First-principles data

Task: estimate the WC result for AlTaCSi (R3m).
Answer: calculated band gap 0.00 eV

Q: What does MACE-MPA-0 (machine-learned potential) give for W3Nb2C2N3 (No. 187)?
A: The bulk modulus is 325 GPa.

Q: What does DFT-PBEsol give for PbSi (lead silicide) (No. 216) (remark: doubtful: it includes the strain energy of another functional's geometry)?
A: The energy relative to the I-4m2 structure is -48.10 meV/atom.

Task: estimate the HSE03 result for a sheet of HfZrS2Se2.
Answer: calculated band gap 1.18 eV

Task: estimate the DFT-PBE result for BiSbSe3 (No. 9) (-1% biaxial strain in the (100) plane).
Answer: hole mass (harmonic mean over directions) 0.649 m_e, energy relative to the unstrained cell 0.779 meV/atom and mean in-plane stress, positive in tension -0.398 GPa

Task: estimate the DFT (LDA) result for TaMoSe4 (tantalum molybdenum selenide) (No. 187) (+3% biaxial strain in the (0001) plane, other dimensions held).
Answer: density of states within about 0.2 eV of the Fermi level 0.444 states/eV per atom

Q: What does GFN1-xTB (tight binding) give for ordered Si0.5Ge0.5 (No. 160) (remark: doubtful: the gap is so narrow that the bands may be inverted)?
A: The mean electron mass is 0.31 m_e.

Q: What does DFT-r2SCAN give for NaLaHf2O6 (sodium lanthanum hafnium oxide) (No. 123)?
A: The density is 7.552 g/cm³, the mean distance to the nearest neighbour is 2.192 Å, the lattice constant a is 4.052 Å, the lattice constant c is 8.234 Å and the mean distance from the Hf site to its 6 nearest neighbours is 2.050 Å.

Q: What does PET-OMat-S (machine-learned potential) give for Al2In6N7Sb (No. 8)?
A: The shear modulus (Hill average) is 35.95 GPa and the Young's modulus (Hill average) is 95.98 GPa.

Task: estimate the DFT-PBE result for Na2S (sodium monosulfide) (No. 194) (at 2 GPa).
Answer: lattice constant a 4.608 Å, lattice constant c 6.340 Å, density 2.223 g/cm³, mean distance to the nearest neighbour 2.806 Å, shortest distance from S to its first shell of neighbours 2.660 Å and longest distance from S to its first shell of neighbours 2.660 Å
As measured, Na2S (fluorite, Fm-3m) at ambient pressure has a density of 1.86 g/cm³ (pycnometric).

Q: What does SevenNet-l3i5 (machine-learned potential) give for NiAs-type nickel monotelluride?
A: The volume is 18.5 Å³/atom.
Experiment gives it a volume of 18.15 Å³/atom (diffraction).

Task: estimate the DFT-PBEsol result for AgIn (P-6m2) (remark: without LO-TO splitting).
Answer: top optical phonon 158 cm-1

Task: estimate the DFT-PBEsol result for zinc-blende AlP (F-43m).
Answer: mean electronic relative permittivity 8.333, long-wavelength refractive index (mean over directions) 2.887 and birefringence (extraordinary less ordinary index) 0.000
In the lab, it shows an electronic permittivity of 7.54 and a refractive index of 2.85 (zincblende, approximate, visible range).

Q: What does PBE+D3(BJ) give for As4SSe3I4 (No. 6)?
A: The energy of formation is -0.33 eV/atom.

Task: estimate the vdW-DF-cx result for the Rh-Co compound RhCo (No. 166) (+2% uniaxial strain along [11-20]).
Answer: net moment 1.13 μB/atom

Q: What does rVV10 give for Ta2N (tantalum heminitride) (No. 194)?
A: The density of states within about 0.2 eV of the Fermi level is 0.506 states/eV per atom.